MS2 predicts that Mn₃Al₂Si₃O₁₂ garnet has a cell parameter a of 11.597 Å. Experiment gives it a = 11.621 Å (garnet, 298 K, X-ray diffraction).

revPBE+D3 predicts that SbO2 in Pna21 has a cell parameter a of 5.478 Å, a b-axis lattice constant of 4.841 Å and a lattice parameter c of 11.844 Å. When SbO2 (Pna21) is measured, a = 5.434, b = 4.809, c = 11.779 Å (single crystal, single-crystal X-ray diffraction, on the paper's own axes).

HSE06+D3 gives AlB2-type LuB₂ a cell parameter a of 3.202 Å and a lattice parameter c of 3.662 Å. Measurements on LuB2 (P6/mmm) find a = 3.246, c = 3.704 Å (hexagonal).

GGA-PBEsol gives rock-salt SrTe in Fm-3m a cell parameter a of 6.611 Å. In experiments on it, a = 6.659 Å (rock-salt (B1)).

optB88-vdW gives trigonal Cs₃Sb₂Br₉ in P-3m1 a cell parameter a of 7.864 Å and a lattice parameter c of 9.730 Å. When it is measured, a = 7.902, c = 9.712 Å (layered vacancy-ordered perovskite, 300 K, powder XRD).

r2SCAN+D4 predicts that cyanospinel K₂Zn(CN)₄ has a cell parameter a of 12.462 Å. Experimentally, it has a = 12.529 Å.

vdW-DF3-opt2 predicts that euclase (BeAlSiO₄(OH)) has a cell parameter a of 4.648 Å, a b-axis lattice constant of 14.363 Å, a lattice parameter c of 4.800 Å and a β angle of 100.20 deg. Experimentally, it has c = 4.633 Å (euclase, monoclinic, single crystal, 300 K, P21/a setting, single-crystal XRD, on the paper's own axes).

RPBE predicts that CdI2-type PdTe₂ has a cell parameter a of 4.137 Å and a lattice parameter c of 5.313 Å. In the lab, it shows a = 4.04 Å (CdI2 type).

SCAN predicts that tetragonal Ta₅Ge₃ in I4/mcm has a cell parameter a of 6.598 Å and a lattice parameter c of 11.880 Å. In experiments on Ta5Ge3 (I4/mcm), a = 6.6, c = 12.01 Å (α, tetragonal).

BLYP gives SrBi2O6 in P-31m a cell parameter a of 5.718 Å and a lattice parameter c of 5.486 Å. Experimentally, it has a = 5.541, c = 5.34 Å (diffraction).

GGA-PBEsol gives B33 HfPt in Cmcm a cell parameter a of 3.348 Å, a b-axis lattice constant of 10.246 Å and a lattice parameter c of 4.271 Å.

revTPSS predicts that MgS in F-43m has a cell parameter a of 5.681 Å. Measurements on it find a = 5.62 Å (zincblende).

HSE gives cubic Na₂S a cell parameter a of 6.540 Å. Measurements on Na2S (Fm-3m) find a = 6.539 Å (antifluorite).

BEEF-vdW predicts that cubic GaP has a cell parameter a of 5.526 Å. In the lab, it shows a = 5.451 Å (zincblende, 300 K).

GGA-PBE predicts that tetragonal BaWO₄ has a cell parameter a of 5.689 Å and a lattice parameter c of 12.867 Å. When it is measured, a = 5.63, c = 12.73 Å (H0_4 type).

AM05 predicts that hexagonal close-packed Ru has a cell parameter a of 2.686 Å and a lattice parameter c of 4.239 Å. In experiments on it, a = 2.704, c = 4.279 Å (293 K, graphical extrapolation from 303 K, X-ray diffraction).